Simulation summary

With r2SCAN, we obtain for K2AuAs (space group Cmcm) a heat of formation of -0.63 eV atom⁻¹.

Calculations on cubic Ti3HgN (space group Pm-3m, cubic) with PBEsol (remark: the magnetic order is undecided) yield a magnetic moment per atom of 0.13 μ_B/atom.

Calculations on LuCrSe3 (space group R3c) with r²SCAN+rVV10 yield a splitting between majority- and minority-spin CBMs of 1.37 eV.

Calculations on cubic Ta2RhIrSn2 (space group F-43m, cubic) with r2SCAN yield a heat of formation of -0.57 eV atom⁻¹.

Calculations on Mn3PtO6 (space group Cmmm) with r²SCAN+U yield a ρ_calc of 7.16 g/cm3, an energy above the convex hull of competing phases of 28 meV per atom and a N(EF) of 0.19 per eV per atom.

Calculations on K2ReI6 (space group P21/c) with r²SCAN+rVV10 yield a G of 6 GPa and a tensile modulus of 15 GPa.

Calculations on tetragonal Tl2O (dithallium oxide) (space group P4_2/nmc, tetragonal) with r²SCAN+rVV10 yield a ρ_calc of 9.46 g/cm3, an energy above the convex hull of competing phases of 99 meV per atom and an atomisation energy per atom of 3.10 eV atom⁻¹. Measurements on Tl2O (R-3m) find a cohesive energy of 2.69 eV per atom (heats of formation). Measurements on Tl2O (rhombohedral, R-3m) find a density of 10.36 g/cm³.

Calculations on tetragonal YIr2In7 (space group I4/mmm, tetragonal) with r2SCAN yield a mean atomic volume of 22.6 Å3/atom.

Calculations on trigonal Mg2ZrBr6 (space group P3m1, trigonal) with rev-vdW-DF2 (remark: the crystal is unstable) yield an energy required to release solid Br of 1.76 eV per Br atom.

Calculations on hexagonal BaCuSb (space group P6_3/mmc, hexagonal) with PBEsol yield a heat of formation of -0.70 eV atom⁻¹.

With r2SCAN, we obtain for monoclinic V2O3 (divanadium trioxide) (space group C2/c, monoclinic) a mean atomic volume of 9.9 Å3/atom. Experimentally, it has a volume of 10.01 Å³/atom (diffraction).

Calculations on monoclinic CrV3Se4 (space group P2/m, monoclinic) with r2SCAN yield a maximum on-site magnetic moment of 3.48 μB, a net magnetization of 0.08 T and an energy of the lowest non-ferromagnetic order relative to the ferromagnetic state of -175 meV per magnetic atom.

With PBE, we obtain for hexagonal CrMnGaC (space group P6_3mc, hexagonal) a maximum on-site magnetic moment of 1.77 μB, a net magnetization of 0.52 T, a modulus of the electron spin polarization P(EF) of 91 % and an energy of the lowest non-ferromagnetic order relative to the ferromagnetic state of 8 meV per magnetic atom.

Calculations on tetragonal NaBaOs2O6 (space group P4/mmm, tetragonal) with r2SCAN yield a magnetic moment per atom of 0.00 μ_B/atom.

Calculations on orthorhombic CsNaSnSeS (space group Pnma, orthorhombic) with HSE06 yield a theoretical E_gap of 1.11 eV.

Calculations on SrNi2Pt3 (space group P6/mmm) with r2SCAN yield a heat of formation of -0.51 eV atom⁻¹.

With r2SCAN, we obtain for Nb2VGeB4 (space group P-6m2) a K0 of 246 GPa.

With r²SCAN+U+rVV10, we obtain for double perovskite cesium sodium iron chloride a mean atomic volume of 27.0 Å3/atom. When it is measured, the volume is 27.64 Å³/atom (300 K, diffraction).

With r²SCAN+U+rVV10, we obtain for trigonal TiV2Cl6 (space group P-31c, trigonal) a mean atomic volume of 22.1 Å3/atom.

With r²SCAN+rVV10, we obtain for monoclinic Cs2Pb3S4 (space group C2/c, monoclinic) a theoretical E_gap of 1.70 eV.

Calculations on CsHoTe2 (space group I-42d) with PBE (remark: 4f moments left out) yield a magnetic moment per atom of 0.00 μ_B/atom.

With PBE, we obtain for hexagonal GdZrTl (space group P6_3/mmc, hexagonal) a maximum on-site magnetic moment of 7.18 μB, a net magnetization of 1.28 T, a modulus of the electron spin polarization P(EF) of 20 % and an energy of the lowest non-ferromagnetic order relative to the ferromagnetic state of 13 meV per magnetic atom.

With PBE, we obtain for ThBe2C2 (space group Fddd) a ρ_calc of 8.56 g/cm3, an atomisation energy per atom of 6.02 eV atom⁻¹ and a N(EF) of 0.13 per eV per atom.

Calculations on monoclinic Ba5SrO2(CO4)2 (space group P2/c, monoclinic) with r2SCAN yield a ρ_calc of 5.76 g/cm3, an energy above the convex hull of competing phases of 59 meV per atom and an atomisation energy per atom of 5.64 eV atom⁻¹.